Simulation summary

At the GGA-PBEsol level, 2H delafossite AuAlO2 (biaxial ε∥ = +1%, (0001) plane) shows a unit cell dimension a of 2.935 Å, a density of 9.317 g/cm³, a ⟨dNN⟩ of 1.983 Å, a shortest Al–neighbor distance in the first coordination shell of 1.938 Å, a maximum distance from Al to its first-shell neighbors of 1.938 Å and a strain perpendicular to the (0001) plane of -0.419 %.
According to GGA-PBE, Si5C3 (P-43m) has a volume of 12.7 Å³ per atom.
At the r²SCAN level, LuHf2NbO8 (Cmm2) (remark: doubtful: it includes the strain energy of another functional's geometry) shows a heat of formation of -3.56 eV atom⁻¹.
According to PW91, Pb2CGe (P-4m2) has a mean density of states in a window of roughly ±0.2 eV centred on EF of 0.348 states/eV per atom and a mean Fermi speed of 4.205 10⁵ m/s.
According to GGA-PBE, SrCaZrFeO6 (F-43m) has a unit cell dimension a of 7.888 Å, a density of 5.019 g/cm³ and a ⟨dNN⟩ of 2.080 Å.
At the GGA-PBE level, CuMn4AlSe8 (F-43m) shows a density of 5.232 g/cm³, a ⟨dNN⟩ of 2.459 Å, a unit cell dimension a of 10.61 Å and a mean bond length between the Mn site and its 6 nearest neighbours of 2.583 Å.
Measurements on unstrained NbC (Fm-3m) find a volume of 11.16 Å³/atom (diffraction). At the MEAM (force field) level, rock-salt NbC (Fm-3m) (+2.4% biaxial strain in the (001) plane) shows a volume of 12.2 Å³ per atom.
According to GGA-PBE, YScAlN3 (P3m1) (under uniaxial strain of +1.6% in the [1-100] direction) has a unit cell dimension a of 3.243 Å, a unit-cell edge length c of 7.760 Å, a density of 4.822 g/cm³, a ⟨dNN⟩ of 2.219 Å, a shortest Y–neighbor distance in the first coordination shell of 2.359 Å and a maximum distance from Y to its first-shell neighbors of 2.381 Å.
According to SCAN, Li2SbAsO6 (R-3) (R-3 site ordering, fraction of unlike pairs = 0%) has a heat of formation of -1.80 eV atom⁻¹.
According to PET-MAD-S 1.6 (machine-learned potential), MgHg4S5 (I-4) has a single-crystal elastic constant C44 of 20.94 GPa, a ν_VRH of 0.387, an isotropic aggregate VP of 3.351 km/s, a vt (polycrystal) of 1.438 km/s and a Debye temperature from elastic constants of 164.5 K.
According to rigid-ion Morse (force field), Ba2ZrTiO6 (Pmm2) (+1.6% axial strain along [100] at fixed cross-section) (remark: doubtful) has an E(ε) − E(0) of 3.209 meV atom⁻¹ and a σ (uniaxial, tension positive) of 4.491 GPa.
As measured, CoSi (P213) has a formation enthalpy of -100.4 kJ/mol (298 K). At the revPBE level, CsCl-type CoSi (Pm-3m) shows a heat of formation of -0.35 eV atom⁻¹.